Computed values

Ta substituting for Zr in L12 ZrAl3 (space group Pm-3m) (1 in 8) was studied in r²SCAN, where its lattice parameter along the a axis equals 4.070 angstrom, its average distance from the dopant site to its 12 nearest neighbors equals 2.850 angstrom and its per-atom volume change ΔV/V0 equals -1.109 %.

Within HSE06, trigonal CaAlSiH (space group #156) is found to have a lattice parameter along the a axis of 4.126 angstrom, a c-axis lattice parameter of 4.726 angstrom, a mass per unit volume of 2.292 g cm⁻³, an average distance from each atom to its closest neighbor of 2.085 angstrom and a shortest interatomic distance of 1.741 angstrom. Experiment gives CaAlSiH (P3m1) a = 4.133, c = 4.761 Å (powder).

Within HSE06, orthorhombic ordered AlP0.75As0.25 (space group #25) is found to have a lattice parameter along the a axis of 3.909 angstrom, a b of 7.818 angstrom and a c-axis lattice parameter of 5.523 angstrom.

Within PBEsol, Ru substituting for Al in FeAl (space group Pm-3m) (1 in 16) is found to have a lattice parameter along the a axis of 2.847 angstrom, an average distance from the dopant site to its 8 nearest neighbors of 2.466 angstrom and a per-atom volume change ΔV/V0 of 0.152 %.

Se on the Te site (site 2 of 2) in triclinic BiTe2Br4 (space group #2) (1 in 8) was studied in r2SCAN+D3(BJ), where its lattice parameter along the a axis equals 7.258 angstrom, its b equals 7.605 angstrom, its c-axis lattice parameter equals 9.411 angstrom, its average distance from the dopant site to its 2 nearest neighbors equals 2.520 angstrom and its per-atom volume change ΔV/V0 equals 1.725 %.

monoclinic Ba2AgB2O6 (space group #12) was studied in r²SCAN, where its lattice parameter along the a axis equals 10.60 angstrom, its b equals 5.172 angstrom and its c-axis lattice parameter equals 6.364 angstrom.

Sb on the Nb site in a sheet of NbSn3S8 (1 in 4) was studied in r²SCAN, where its lattice parameter along the a axis equals 3.610 angstrom, its b equals 12.82 angstrom, its distance between the outermost atomic planes equals 2.998 angstrom, its average distance from the dopant site to its 6 nearest neighbors equals 2.569 angstrom and its per-atom area change ΔA/A0 equals -0.104 %.

Within r²SCAN, Zn on the Cu site in tetragonal RbCu4Se3 (space group #123) (1 in 16) is found to have a lattice parameter along the a axis of 4.018 angstrom, a c-axis lattice parameter of 10.08 angstrom, an average distance from the dopant site to its 9 nearest neighbors of 2.796 angstrom and a per-atom volume change ΔV/V0 of 1.075 %.

Ca substituting for Sr in SrCuO2 (space group Cmcm) (1 in 8) was studied in r²SCAN, where its lattice parameter along the a axis equals 3.563 angstrom, its b equals 16.07 angstrom, its c-axis lattice parameter equals 3.920 angstrom, its average distance from the dopant site to its 7 nearest neighbors equals 2.522 angstrom and its per-atom volume change ΔV/V0 equals -1.568 %.

Within r²SCAN, TiMnIrSn (space group F-43m) is found to have a lattice parameter along the a axis of 6.195 angstrom.

A (110) film of Sr2PdAg (about 13 Å thick) was studied in PBEsol, where its lattice parameter along the a axis equals 5.292 angstrom, its b equals 7.483 angstrom, its average distance from each atom to its closest neighbor equals 3.096 angstrom and its distance between the outermost atomic planes equals 10.92 angstrom.

Ca on the Y site (site 2 of 2) in hexagonal YPtAs (space group #194) (6.25% Ca) was studied in r²SCAN, where its lattice parameter along the a axis equals 4.266 angstrom, its c-axis lattice parameter equals 15.42 angstrom, its average distance from the dopant site to its 12 nearest neighbors equals 3.142 angstrom and its per-atom volume change ΔV/V0 equals 0.252 %.

Vanadium on the Nb site (12-fold site) in tetragonal Be2Nb3 (space group #127) (1 in 18) was studied in r²SCAN, where its lattice parameter along the a axis equals 6.477 angstrom, its c-axis lattice parameter equals 3.358 angstrom, its average distance from the dopant site to its 12 nearest neighbors equals 2.786 angstrom and its per-atom volume change ΔV/V0 equals -1.054 %.

Within HSE06, cubic LiVOsSn (space group #216) is found to have a lattice parameter along the a axis of 6.157 angstrom, a mass per unit volume of 10.44 g cm⁻³, an average distance from each atom to its closest neighbor of 2.666 angstrom and an average bond length from Sn to its 8 closest atoms of 2.666 angstrom.

Ge on the Si site in triclinic Pd13Si2 (space group #2) (1 in 4) was studied in r²SCAN, where its lattice parameter along the a axis equals 5.019 angstrom, its b equals 6.481 angstrom, its c-axis lattice parameter equals 7.450 angstrom, its average distance from the dopant site to its 7 nearest neighbors equals 2.498 angstrom and its per-atom volume change ΔV/V0 equals 0.359 %.

S on the O site (site 5 of 5) in triclinic SrBiAsO5 (space group #2) (1 in 30) was studied in r²SCAN, where its lattice parameter along the a axis equals 5.953 angstrom, its b equals 7.085 angstrom, its c-axis lattice parameter equals 7.297 angstrom, its mean separation between the doped site and its nearest neighbour (NN) equals 2.136 angstrom and its per-atom volume change ΔV/V0 equals 4.747 %.

Within PBEsol, tetragonal FeNi6Al (space group #123) is found to have a lattice parameter along the a axis of 3.507 angstrom, a c-axis lattice parameter of 6.984 angstrom, a mass per unit volume of 8.409 g cm⁻³, an average distance from each atom to its closest neighbor of 2.458 angstrom and an average bond length from Al to its 12 closest atoms of 2.492 angstrom.

Al on the vanadium site in cubic V3Co (space group #223) (1 in 24) was studied in r²SCAN, where its lattice parameter along the a axis equals 4.619 angstrom, its average distance from the dopant site to its 14 nearest neighbors equals 2.691 angstrom and its per-atom volume change ΔV/V0 equals 0.197 %.

Within r2SCAN+D3(BJ), Sc substituting for Ti in ZrTiTe4 (space group P2/m) (1 in 4) is found to have a lattice parameter along the a axis of 6.612 angstrom, a b of 3.928 angstrom, a c-axis lattice parameter of 6.781 angstrom, an average distance from the dopant site to its 6 nearest neighbors of 2.898 angstrom and a per-atom volume change ΔV/V0 of 1.681 %.

Se substituting for As in InGa3P3As (space group R3m) (1 in 4) was studied in r²SCAN, where its lattice parameter along the a axis equals 3.972 angstrom, its c-axis lattice parameter equals 39.29 angstrom, its average distance from the dopant site to its 4 nearest neighbors equals 2.631 angstrom and its per-atom volume change ΔV/V0 equals 0.807 %.

Ti2Bi (space group I4/mmm) was studied in r²SCAN, where its lattice parameter along the a axis equals 4.147 angstrom, its c-axis lattice parameter equals 14.27 angstrom, its mass per unit volume equals 8.248 g cm⁻³, its average distance from each atom to its closest neighbor equals 2.923 angstrom and its shortest interatomic distance equals 2.919 angstrom.

Within r²SCAN, Bi on the Sb site in tetragonal HfTiSb (space group #129) (1 in 8) is found to have a lattice parameter along the a axis of 3.921 angstrom, a c-axis lattice parameter of 7.889 angstrom, an average distance from the dopant site to its 9 nearest neighbors of 2.913 angstrom and a per-atom volume change ΔV/V0 of 0.757 %.

N on the C site (next to 3 Hf and 1 Ta) in trigonal HfTaSi2C4 (space group #156) (6.25% N) was studied in r²SCAN, where its lattice parameter along the a axis equals 3.262 angstrom, its c-axis lattice parameter equals 10.94 angstrom, its average distance from the dopant site to its 4 nearest neighbors equals 2.048 angstrom and its per-atom volume change ΔV/V0 equals -0.461 %.

Zr3TiO8 (space group Cmmm) was studied in r²SCAN, where its lattice parameter along the a axis equals 6.776 angstrom, its b equals 6.795 angstrom and its c-axis lattice parameter equals 6.374 angstrom.

Within r²SCAN, Te on the Se site in trigonal Hf6CoSe2 (space group #157) (1 in 6) is found to have a lattice parameter along the a axis of 7.484 angstrom, a c-axis lattice parameter of 3.505 angstrom, an average distance from the dopant site to its 9 nearest neighbors of 2.925 angstrom and a per-atom volume change ΔV/V0 of 1.587 %.

Sr2InSn (space group Fm-3m) was studied in r²SCAN, where its lattice parameter along the a axis equals 8.100 angstrom.

tetragonal Sc5In2Al (space group #139) was studied in r²SCAN, where its lattice parameter along the a axis equals 4.428 angstrom and its c-axis lattice parameter equals 18.07 angstrom.

La on the Ba site in rhombohedral BaHfS3 (space group #167) (1 in 6) was studied in r²SCAN, where its lattice parameter along the a axis equals 7.069 angstrom, its c-axis lattice parameter equals 16.89 angstrom, its average distance from the dopant site to its 9 nearest neighbors equals 3.222 angstrom and its per-atom volume change ΔV/V0 equals -1.323 %.

monoclinic ScIrGa2 (space group #11) was studied in r²SCAN, where its lattice parameter along the a axis equals 4.193 angstrom, its b equals 6.611 angstrom, its c-axis lattice parameter equals 5.244 angstrom, its mass per unit volume equals 9.357 g cm⁻³, its average distance from each atom to its closest neighbor equals 2.592 angstrom and its angle β between the conventional lattice vectors a and c equals 113.2 deg.

Within r²SCAN, orthorhombic MgPb4S4Se (space group #44) is found to have a lattice parameter along the a axis of 4.091 angstrom, a b of 5.950 angstrom, a c-axis lattice parameter of 21.01 angstrom, a mass per unit volume of 6.884 g cm⁻³, an average distance from each atom to its closest neighbor of 2.826 angstrom and a shortest interatomic distance of 2.637 angstrom.

Mo on the Ti site (11-fold site) in trigonal Ti2As (space group #157) (1 in 18) was studied in r²SCAN, where its lattice parameter along the a axis equals 6.842 angstrom, its c-axis lattice parameter equals 3.543 angstrom, its average distance from the dopant site to its 11 nearest neighbors equals 2.885 angstrom and its per-atom volume change ΔV/V0 equals -0.252 %.

Within r²SCAN, monoclinic In4Al3As6Sb (space group #8) is found to have a lattice parameter along the a axis of 7.340 angstrom, a b of 4.238 angstrom and a c-axis lattice parameter of 24.34 angstrom.